Computed values

formula & space group & system & functional & formation energy [eV/atom] & measured \\
\hline
Li2Mn2Te3 & #164 & - & r2SCAN+rVV10 & -0.8 & - \\
rhombohedral germanium telluride & - & spin-paired calculation & r2SCAN+rVV10 & 0.0 & GeTe (R3m): formation enthalpy = -32.64 kJ/mol, or -0.16912 eV/atom (298 K) \\
ScTi3N5 & #156 & - & r²SCAN & -1.8 & - \\
CoGa2VTe6 & #156 & - & HSE06+D3 & -0.4 & - \\
Ge3MoN3 & #2 & - & r²SCAN & -0.2 & - \\
magnesium telluride (MgTe) & #164 & - & r2SCAN+rVV10 & -1.0 & MgTe (phase not stated): formation enthalpy = -50 kcal/mol (298 K) \\
Mg2MoSe3 & #2 & - & r2SCAN+rVV10 & -1.1 & - \\
cobalt tantalate (CoTa2O6) & #60 & - & r2SCAN+U & -2.8 & - \\
Cs8HgTl4In6 & R-3 & no spin & r2SCAN+rVV10 & -0.2 & - \\
YO2 & #139 & - & r²SCAN & -3.0 & - \\
Hf5B2 & P-6m2 & - & r²SCAN & -0.4 & - \\
CsPO3 & P21/c & - & r2SCAN0 & -2.5 & formation enthalpy = -1241 kJ/mol (298.15 K, National Bureau of Standards evaluation) \\
Y2ScNi2Bi5 & #156 & - & r2SCAN+rVV10 & -0.6 & - \\
ZrTiO4 & P2/c & - & r²SCAN & -3.5 & ZrTiO4 (Pbcn): formation enthalpy = -2024.1 kJ/mol, or -3.4964 eV/atom (298 K) \\
MoFe3Al6Si2 & C222 & no spin & r²SCAN & -0.2 & - \\
AgMn2GaTe4 & #5 & - & r2SCAN+rVV10 & -0.4 & - \\
YFe & #62 & - & GGA-PBEsol & 0.0 & - \\
Ti3NbAs5 & #9 & - & r2SCAN+rVV10 & -0.8 & - \\
FeGa2Al & P42/m & - & r²SCAN & -0.1 & - \\
GeSb4Se4 & #166 & - & r2SCAN+D4 & -0.2 & - \\
W4S9 & R3m & - & r2SCAN+D4 & -0.7 & - \\
BaFeTe3 & #1 & - & r²SCAN & -0.8 & - \\
TaNbSb2 & #12 & - & r2SCAN+rVV10 & -0.2 & - \\
Tl2MoO6 & #15 & - & r²SCAN & -1.4 & - \\
MnFe5Ge2 & #139 & - & r²SCAN & -0.1 & - \\
monoclinic tricobalt tetraselenide & - & - & r²SCAN & -0.3 & Co0.75Se (alloy, γ): formation enthalpy = -71.4 kJ/mol, or -0.423 eV/atom (873 K result recalculated to 298 K with estimated heat capacity, isopiestic vapour pressure) \\
CaBi2ZrS6 & #15 & - & r²SCAN & -1.2 & - \\
LiCu3Ni2Ge2S8 & #3 & - & r²SCAN & -0.5 & - \\
InIrO & #147 & - & r²SCAN & -1.0 & - \\
ScHf3N5 & #2 & - & r²SCAN & -1.9 & - \\
CsRbKAuPb3Sn & #31 & - & r2SCAN+rVV10 & -0.4 & - \\
Zn2Ru2O5 & #2 & - & r²SCAN & -1.1 & - \\